Calculated properties

compound & symmetry & case & method & remark & result & experiment \\
\hline
SrBi$_{2}$ZrO$_{6}$ & R3 & - & r2SCAN+D3(BJ)-ATM & - & m$_{e}$* 1.11 m0 & - \\
LaMn$_{2}$Ga$_{2}$ & I4/mmm & - & PET-OMat-S (machine-learned potential) & not the ground state & Hill-averaged shear modulus G$_{H}$ 27.60 GPa; E$_{Hill}$ 69.03 GPa; elastic stiffness coefficient c$_{11}$ 61.89 GPa; elastic stiffness coefficient c$_{12}$ 24.57 GPa; elastic stiffness coefficient c$_{13}$ 46.85 GPa; elastic stiffness coefficient c$_{33}$ 84.16 GPa & - \\
Hg$_{3}$In$_{3}$As$_{2}$PSe$_{3}$ & Cm & +3% (010) biaxial strain & r2SCAN+D3(BJ)-ATM & - & strain-induced change in total energy 15.12 meV per atom; half-trace of the in-plane stress tensor (compression negative) 2.879 GPa & - \\
MgPb$_{3}$Sn$_{2}$Se$_{6}$ & P3m1 & shear strain of +1.8% between the [11-20] and [1-100] directions & optB86b-vdW & - & calculated band-gap energy 0.0 eV & - \\
AlSiCN & P3m1 & - & r2SCAN meta-GGA & - & a-axis lattice constant 3.089 Å; lattice parameter c 5.020 Å; crystallographic density D$_{x}$ 3.245 g/cm³; mean nearest-neighbour (NN) spacing 1.846 Å; shortest center-to-vertex distance in the Si coordination polyhedron 1.809 Å; longest Si–X distance (X = first-shell neighbor) 1.870 Å & - \\
Ba$_{2}$Zn$_{2}$BiSbF$_{2}$ & P4mm & - & DFT (PBEsol) & - & volume 24 Å3/atom & - \\
Be$_{3}$Zn$_{2}$O$_{5}$ & R3m & - & MACE-MPA-0+D3(BJ) (machine-learned potential) & - & Hill-averaged shear modulus G$_{H}$ 58.59 GPa; E$_{Hill}$ 157.5 GPa; elastic stiffness coefficient c$_{11}$ 261.0 GPa; elastic stiffness coefficient c$_{12}$ 108.0 GPa; elastic stiffness coefficient c$_{13}$ 94.83 GPa; elastic stiffness coefficient c$_{33}$ 421.2 GPa & - \\
BiSCl & P3m1 & constrained to the BiSBr lattice & vdW-DF3-opt1 & - & calculated band-gap energy 1.6 eV & unstrained BiSCl (Pnma): band gap = 1.89 eV (experimental value quoted from Springer Materials) \\
γ'-MoC & P63/mmc & on the lattice of MoN & DFT (PBEsol) & - & min. optical phonon freq. at Γ (imag. as negative) 158.7 cm⁻¹ & - \\
Be2CdZnO4 & P3m1 & - & MACE-MPA-0 (machine-learned potential) & - & bulk modulus B 137 GPa & - \\
NaGeNO & Pmmn & - & HSE06 hybrid DFT & - & volume 10 Å3/atom & - \\
SrScSb & I4/mmm & - & DFT-LDA & doubtful: it includes the strain energy of another functional's geometry & formation enthalpy -0.8 eV/atom & - \\
HgMg$_{3}$Se$_{3}$Te & P3m1 & -1.2% (11-20) biaxial strain & HSE06 hybrid DFT & - & out-of-plane strain ε$_{⊥}$ for the (11-20) orientation 1.258 % & - \\
NbW$_{5}$Mo$_{2}$ & I4/mmm & - & DFT (PBEsol) & - & near-Fermi-level density of states (DOS, window half-width ≈ 0.2 eV) 0.500 states/eV per atom; Hill-averaged shear modulus G$_{H}$ 134.8 GPa; E$_{Hill}$ 350.8 GPa; elastic stiffness coefficient c$_{11}$ 510.8 GPa; elastic stiffness coefficient c$_{12}$ 186.6 GPa; elastic stiffness coefficient c$_{13}$ 185.2 GPa & - \\
Ta$_{4}$Au & I4/m & biaxially strained by +2% in the (110) plane, cell otherwise fixed & EAM (force field) & doubtful: it relaxed to a cell whose proportions differ from the given one's by over 8% & strain-induced change in total energy 15.95 meV per atom; half-trace of the in-plane stress tensor (compression negative) 6.763 GPa & - \\
PdAuAgIn & Pmmm & - & TPSS & - & near-Fermi-level density of states (DOS, window half-width ≈ 0.2 eV) 0.405 states/eV per atom; average v$_{F}$ 7.630 10⁵ m/s & - \\